Computed values

[r²SCAN+rVV10] HfAg2Te3 (C2/m): bulk modulus = 42 GPa
[DFT-r2SCAN] Ag2CuMg (I4/mmm): bulk modulus = 95 GPa
[r²SCAN+rVV10] ScGe (Cmcm): bulk modulus = 100 GPa
[r²SCAN+rVV10] BiLiBr4 (P2/c): bulk modulus = 24 GPa
[r²SCAN+rVV10] MnBa15P48 (P1): bulk modulus = 44 GPa
[DFT-r2SCAN] Bi2Ge3O9 (P63/m): bulk modulus = 50 GPa
[DFT (LDA)] YbB12 (Fm-3m): bulk modulus = 227 GPa [experimental value: bulk modulus 201.5 GPa (single crystal, 0 K, ultrasonic pulse-echo)]
[DFT-r2SCAN] β-NbH: bulk modulus = 189 GPa